{"formula": "W4GaTe8", "sg": "F-43m", "xc": "GGA-PBE", "remark": "doubtful: the average over energy may be far from the value at the Fermi level itself, and can even change the other way", "density of states within about 0.4 eV of the Fermi level [states/eV per atom]": 0.400}
{"formula": "rhombohedral BaFe2ZrO6", "sg": "R3, no. 146", "xc": "r²SCAN", "largest spin moment on one atom [μB]": 3.935}
{"formula": "Ni", "xc": "revPBE", "bulk modulus [GPa]": 182, "measured": "bulk modulus 180 GPa (fcc)"}
{"formula": "cubic ordered Cd0.5Zn0.5Sc2O4", "sg": "F-43m, no. 216", "case": "at p = 20 GPa", "xc": "GGA-PBEsol", "electron effective mass [electron masses]": 0.43}
{"formula": "Pr2MnTiO6", "sg": "Fm-3m", "xc": "PET-OMat-S (machine-learned potential)", "remark": "not the ground state", "lowest optical phonon at the zone centre (negative if imaginary) [cm⁻¹]": -262.9}
{"formula": "monoclinic Pb4SnSe3Te2", "sg": "Cm, no. 8", "xc": "GGA-PBE", "remark": "without LO-TO splitting", "highest zone-center phonon [cm⁻¹]": 139}
{"formula": "SnO", "sg": "Pmn21", "xc": "LDA", "theoretical band gap [eV]": 1.2, "measured": "SnO (P4/nmm): band gap 0.7 eV (indirect, approximate)"}
{"formula": "monoclinic AuGaCl4", "sg": "C2/m, no. 12", "case": "at p = 1 GPa", "xc": "r2SCAN+rVV10", "theoretical band gap [eV]": 1.5}
{"formula": "trigonal CaMg2Bi2", "sg": "P-3m1, no. 164", "case": "uniaxial [0001] strain of +1.5%", "xc": "GGA-PBEsol", "electron effective mass [electron masses]": 0.04}
{"formula": "rhombohedral ordered Nb0.8Ta0.2N", "sg": "R-3m, no. 166", "xc": "GGA-PBEsol", "density of states within about 0.2 eV of the Fermi level [states/eV per atom]": 0.451}
{"formula": "MgCr2O4", "sg": "Fd-3m", "case": "-1.6% uniaxial strain along [111]", "xc": "PET-OMat-S (machine-learned potential)", "remark": "not the ground state", "volume [Å³ per atom]": 11, "measured": "unstrained MgCr2O4 (Fd-3m): volume 10.33 Å³/atom (diffraction)"}
{"formula": "orthorhombic Pd3Nb2S8", "sg": "Pbam, no. 55", "xc": "r²SCAN", "formation energy [eV per atom]": -0.8}
{"formula": "SiO2", "sg": "I41/amd", "xc": "r²SCAN", "formation energy [eV per atom]": -2.8, "measured": "SiO2 (α-quartz): formation enthalpy -910.7 kJ/mol (298 K, assessed for consistency with phase equilibria)"}
{"formula": "Ni4GeSn", "sg": "P-6m2", "case": "at 5 GPa", "xc": "r2SCAN+rVV10", "density of states within about 0.2 eV of the Fermi level [states/eV per atom]": 0.573}
{"formula": "PbS", "case": "freestanding sheet", "xc": "MS2", "electron affinity [eV]": 2.7}
{"formula": "monoclinic Hg6TeS2Se3", "sg": "C2, no. 5", "xc": "GGA-PBEsol", "mean distance from the Hg site to its 4 nearest neighbours [Å]": 2.652}
{"formula": "rhombohedral ordered NiGe0.25Si0.75", "sg": "R3, no. 146", "case": "biaxial ε∥ = +1.2%, (0001) plane", "xc": "TPSS", "density of states within about 0.2 eV of the Fermi level [states/eV per atom]": 0.350}
{"formula": "GaAs", "case": "biaxial ε∥ = +1%, (110) plane", "xc": "GGA-PBEsol", "remark": "doubtful: the gap is so narrow that the bands may be inverted", "hole mass (harmonic mean over directions) [m_e]": 0.046, "measured": "unstrained GaAs (F-43m): hole mass 0.45 m_e (valence band mass)"}
{"formula": "Ge3Si3N8", "sg": "Pm", "case": "+0.8% biaxial strain in the (001) plane", "xc": "r²SCAN", "volume [Å³ per atom]": 11}
{"formula": "monoclinic ordered Ge0.5Si0.5O2", "sg": "P2, no. 3", "case": "uniaxial [001] strain of -1.5%", "xc": "r²SCAN", "energy relative to the unstrained cell [meV/atom]": 0.582, "uniaxial stress, positive in tension [GPa]": -0.955}
{"formula": "BaGa2H2", "sg": "P-3m1", "case": "-1.5% uniaxial strain along [0001]", "xc": "GGA-PBEsol", "lowest optical phonon at the zone centre (negative if imaginary) [cm⁻¹]": 104.9}
{"formula": "tetragonal Ca2TiSnO6", "sg": "P4/mmm, no. 123", "xc": "r²SCAN", "remark": "doubtful: it includes the strain energy of another functional's geometry", "formation energy [eV per atom]": -2.9}
{"formula": "trigonal RuPt2", "sg": "P-3m1, no. 164", "xc": "GGA-PBE", "density [g/cm³]": 18.14, "mean distance to the nearest neighbour [Å]": 2.717, "lattice constant a [Å]": 2.768, "lattice constant c [Å]": 6.777, "mean distance from the Pt site to its 12 nearest neighbours [Å]": 2.780}
{"formula": "RuTaNbO6", "sg": "C2/m", "xc": "SevenNet-0 (machine-learned potential)", "bulk modulus [GPa]": 220}
{"formula": "TaTi2PdSi4", "sg": "Pmmm", "xc": "GGA-PBE", "formation energy [eV per atom]": -0.4}
{"formula": "rhombohedral MoS2", "case": "biaxial ε∥ = +2.25%, (0001) plane", "xc": "PBE+D3(BJ)", "strain normal to the (0001) plane [%]": -1.181}
{"formula": "rhombohedral CsICl2", "sg": "R-3m, no. 166", "xc": "PBEsol+D3(BJ)", "formation energy [eV per atom]": -1.5, "measured": "formation enthalpy -511 kJ/mol, or -1.324 eV/atom (powder, reaction calorimetry with aqueous silver nitrate)"}
{"formula": "rhombohedral ordered Sc0.5Al0.5N", "sg": "R-3m, no. 166", "xc": "TPSS", "theoretical band gap [eV]": 0.8}
{"formula": "hexagonal close-packed Ag", "xc": "revPBE+D3(BJ)", "lowest optical phonon at the zone centre (negative if imaginary) [cm⁻¹]": 76.96}
{"formula": "defect chalcopyrite HgGa2Se4", "case": "biaxial ε∥ = +1%, (001) plane", "xc": "GGA-PBEsol", "electron effective mass [electron masses]": 0.10}
{"formula": "monoclinic TiSiO4", "sg": "C2, no. 5", "case": "biaxial ε∥ = +0.5%, (001) plane", "xc": "MACE-MPA-0 (machine-learned potential)", "mean in-plane stress, positive in tension [GPa]": 0.268}
{"formula": "orthorhombic LiGaSe2", "sg": "Ama2, no. 40", "xc": "revPBE", "hole mass (harmonic mean over directions) [m_e]": 0.652}